| Crystal | Space group | System | Theory | Remark | Result | experimental value |
|---|---|---|---|---|---|---|
| copper gallium oxide | No. 33 | under uniaxial strain of -2.4% in the [001] direction, other dimensions fixed | DFT-LDA | doubtful: the gap is so narrow that the bands may be crossed or inverted | calculated band gap 0.10 eV | unstrained CuGaO2 (Pna21): band gap 1.47 eV (powder, diffuse reflectance absorption edge) |
| CaPb4Te5 | I4/m | - | SCAN | - | calculated band gap 1.30 eV | - |
| MgZn<sub>2</sub>O<sub>3</sub> | No. 164 | +0.8% isotropic strain within the (0001) plane | HSE06 hybrid DFT | - | lattice constant a 3.035 Å; lattice constant c 14.68 Å; density 5.760 g/cm³; mean distance to the nearest neighbour 2.132 Å; shortest distance from Zn to its first shell of neighbours 2.144 Å; longest distance from Zn to its first shell of neighbours 2.152 Å | - |
| W<sub>2</sub>N<sub>3</sub>Br<sub>3</sub> | No. 6 | - | r2SCAN+rVV10 | - | density 7.139 g/cm³; mean distance to the nearest neighbour 2.207 Å; lattice constant a 4.976 Å; lattice constant b 3.137 Å; lattice constant c 9.707 Å; β of the conventional cell 94.43 ° | - |
| LaNi<sub>2</sub>Sb<sub>2</sub> | No. 139 | - | SevenNet-0 (machine-learned potential) | - | lowest optical phonon at the zone centre (negative if imaginary) -37.68 cm⁻¹ | - |
| Hg2Mg3S4Se | R3m | +3% shear strain between [11-20] and [0001] | WC | - | calculated band gap 0.68 eV | - |
| C<sub>13</sub>H<sub>16</sub>Ru | No. 2 | 2 GPa | HSE06+D3(BJ) | - | calculated smallest direct gap 4.342 eV | - |
| Rh<sub>4</sub>Zn<sub>3</sub>Sn | No. 139 | - | DFT-LDA | - | density of states within about 0.2 eV of the Fermi level 0.302 states/eV per atom | - |